| compound | space group | system | method | remark | computed VBM–CBM gap [eV] | lab value |
|---|---|---|---|---|---|---|
| Ag5PdAl9 | No. 146 | - | LDA | - | 0.0 | - |
| LuF3 | No. 194 | - | HSE | - | 10.0 | - |
| IrCo2RuSi4 | No. 47 | 10 GPa | MVS | - | 0.0 | - |
| WSe2 | No. 187 | 4 GPa | GW (G0W0 from PBEsol) | - | 1.5 | WSe2 (P-6m2): optical gap 1.74 eV (film, 1 layer, 0 K, photoluminescence of the neutral exciton) |
| AuAlSnSe4 | No. 82 | - | HSE | - | 1.5 | - |
| Li3LaAs2 | No. 164 | - | HSE | - | 0.9 | - |
| ordered Cs1.5Rb1.5Bi | No. 156 | +1.6% (0001) biaxial strain | r²SCAN | - | 0.2 | - |
| Al2B4SbPAs4 | No. 8 | - | DD-RSH-CAM+SOC | - | 0.7 | - |
| Ti2NbS3Te3 | No. 156 | - | HSE06+D3(BJ) | - | 0.0 | - |
| UFeGa5 | P4/mmm | +3% uniaxial strain along [110] | optB88-vdW | - | 0.0 | unstrained UFeGa5 (P4/mmm): band gap 0 eV (a metal, no gap) |
| LiRuO3 | No. 167 | - | WC | - | 0.0 | - |
| Cu2CdHfSe4 | No. 121 | - | HSE | - | 2.0 | - |
| CdO | No. 160 | - | HSE | - | 1.1 | CdO (Fm-3m): optical gap 2.5 eV (direct) |
| Mg2CdHg3O6 | No. 12 | - | HSE | - | 2.9 | - |
| Na2ScInCl6 | No. 146 | ordered R3 structure with 50% unlike-atom pairs | WC | - | 2.7 | - |
| β-SnS | - | (010)-plane biaxial strain: +2%, cell clamped out of plane | GW (G0W0 from r2SCAN) | - | 1.2 | unstrained SnS (alpha-SnS, orthorhombic Pnma): band gap 1.05 eV |
| B2F3I3 | No. 174 | 1 GPa | evGW0@PBEsol | - | 4.8 | - |
| PbCu2SiTe4 | No. 23 | - | B1WC | doubtful | 0.8 | - |
| ordered Ba0.5Ca0.5AgTeF | No. 99 | - | HSE | - | 2.2 | - |
| SrNbNO2 | No. 46 | 15 GPa | HSE | doubtful: two programs disagree under PBEsol | 2.2 | SrNbNO2 (perovskite, I4/mcm) at ambient pressure: band gap 1.8 eV (powder, UV-vis diffuse reflectance spectroscopy) |
| Al6NP4As | P3m1 | at 6 GPa | r²SCAN | - | 0.7 | - |
| C18H4F4N4S4 | No. 2 | 2 GPa | HSE06+D3 | - | 1.7 | - |
| Zr4RuRh | P4/mmm | - | HSE | - | 0.0 | - |
| NpBr3 | No. 176 | +2.4% (0001) biaxial strain | r2SCAN-L | - | 1.1 | - |
| HfVSe2Te2 | Cm | - | rVV10 | - | 0.0 | - |
| AgCu8 | P-31m | +1% uniaxial strain along [1-100], other dimensions held | WC | - | 0.0 | - |
| SO2Cl2 | No. 43 | - | vdW-DF2 | - | 2.6 | - |
| Fe4Pd3Ni | No. 139 | -0.8% (001) biaxial strain | PBEsol+DMFT | - | 0.0 | - |
| Bi4Sn3O12 | I4/mmm | on the lattice of Bi4Ti3O12 | HSE06+D3(BJ) | - | 3.0 | - |
| PuB12 | No. 225 | +2% axial strain in the [001] direction | HSE12s | - | 0.0 | - |
| SrIr2Si2 | I4/mmm | +1.5% uniaxial strain along [100] | r2SCAN+rVV10 | - | 0.0 | - |
| RbVBr3 | No. 194 | - | HSE | - | 3.2 | - |